Ta8Co [No. 139] was studied in DFT-r2SCAN, where its volume per atom equals 17.1 Å³/atom.
SnSi6C3Ge4 [Cm] was studied in DFT-PBEsol, where its volume per atom equals 16.1 Å³/atom.
TcPt3O6 [No. 65] (ε_biax = +3% in the (010) plane) was studied in DFT-r2SCAN, where its volume per atom equals 11.7 Å³/atom.
Measurements on unstrained KTlCl4 (I41/a) find a volume of 30.33 Å³/atom (diffraction). KTlCl4 [No. 88] (ε_biax = +4.5% in the (100) plane) was studied in DFT-HSE06, where its volume per atom equals 33.8 Å³/atom.
GaO [No. 44] was studied in CHGNet 0.3.0 (machine-learned potential), where its volume per atom equals 15.9 Å³/atom.
BScN2 [No. 164] was studied in rev-vdW-DF2, where its volume per atom equals 11.9 Å³/atom.
Experimentally, unstrained CdSe (P63mc) has a volume of 28.05 Å³/atom (diffraction). Within MS2, CdSe [No. 225] (under uniaxial strain of -1.5% in the [001] direction) is found to have a volume per atom of 22.6 Å³/atom.
Ba2CaRuSe6 [No. 87] (ε_biax = +2.4% in the (001) plane) was studied in DFT-PBEsol, where its volume per atom equals 27.7 Å³/atom.
Experiment gives unstrained Nb2O5 (C2/m) a volume of 14.64 Å³/atom (diffraction). R-Nb2O5 [C2/m] (+1.2% uniaxial strain along [001]) was studied in PET-OMat-S+D3(BJ) (machine-learned potential), where its volume per atom equals 14.6 Å³/atom.
As measured, unstrained ZrPo (P63/mmc) has a volume of 24.30 Å³/atom (diffraction). Within DFT-r2SCAN, ZrPo [P63/mmc] (+0.5% uniaxial strain along [1-100]) is found to have a volume per atom of 26.2 Å³/atom.
Within DFT-PBEsol, IrRu5 [No. 65] (ε_biax = -1% in the (001) plane) is found to have a volume per atom of 13.3 Å³/atom.
ScTiPd6 [No. 123] (ε_biax = -2% in the (001) plane) was studied in DFT-r2SCAN, where its volume per atom equals 15.0 Å³/atom.
Nb4W2Mo3 [No. 164] (ε_biax = -1% in the (0001) plane) was studied in DFT-r2SCAN, where its volume per atom equals 16.5 Å³/atom.
When YGa (Cmcm) is measured, the volume is 23.79 Å³/atom (diffraction). Within BEEF-vdW, YGa [Cmcm] is found to have a volume per atom of 24.1 Å³/atom.
Mg2SSe [Pmmn] was studied in PET-MAD-S 1.6 (machine-learned potential), where its volume per atom equals 19.1 Å³/atom.
As measured, SnSe (Fm-3m) has a volume of 27.27 Å³/atom (diffraction). Within rev-vdW-DF2, SnSe [No. 216] is found to have a volume per atom of 38.1 Å³/atom.
Hg3Zn3Se4Te2 [P3m1] (+3% biaxial strain in the (0001) plane) was studied in Stillinger-Weber (force field), where its volume per atom equals 27.9 Å³/atom.
Within DFT-PBEsol, Ni2InCuSn4 [No. 164] is found to have a volume per atom of 19.4 Å³/atom.
C6H16B2Cl4N2 [No. 2] (ε_biax = +3% in the (001) plane) was studied in rVV10, where its volume per atom equals 10.1 Å³/atom.
NbWIr6 [No. 187] was studied in DFT-PBEsol, where its volume per atom equals 14.5 Å³/atom.
TiNi5 [Cmmm] (-0.75% biaxial strain in the (001) plane) was studied in SevenNet-l3i5 (machine-learned potential), where its volume per atom equals 11.3 Å³/atom.
Within DFT-r2SCAN, Ga2AsBi [I-42d] is found to have a volume per atom of 27.0 Å³/atom.
Sr2MgH6 [No. 164] (under uniaxial strain of +1% in the [11-20] direction) was studied in DFT-HSE06, where its volume per atom equals 12.1 Å³/atom.
Ta3B2 [No. 127] (under uniaxial strain of +1% in the [100] direction) was studied in DFT-PBEsol, where its volume per atom equals 12.4 Å³/atom.
Co3PO7 [R3m] was studied in SevenNet-0 (machine-learned potential) (remark: not the ground state), where its volume per atom equals 11.7 Å³/atom.
Ag3RuF7 [Cm] was studied in DFT-PBEsol, where its volume per atom equals 14.3 Å³/atom.
Within DFT-r2SCAN, Cs3Au2I [No. 15] is found to have a volume per atom of 52.0 Å³/atom.
Within DFT-PBEsol, V3GaC [No. 221] is found to have a volume per atom of 12.2 Å³/atom.
NbMo2Se4Te2 [No. 187] (under uniaxial strain of +0.8% in the [11-20] direction) was studied in rev-vdW-DF2, where its volume per atom equals 23.1 Å³/atom.
La4Zn2Ga [No. 166] was studied in DFT-PBEsol, where its volume per atom equals 27.4 Å³/atom.
Within PET-MAD-S 1.6+D3(BJ) (machine-learned potential), In2AlGaSe6 [No. 160] (under uniaxial strain of +0.75% in the [11-20] direction) is found to have a volume per atom of 25.4 Å³/atom.
Within rVV10, C10Br8N2 [P21/c] (at 3 GPa) is found to have a volume per atom of 17.6 Å³/atom.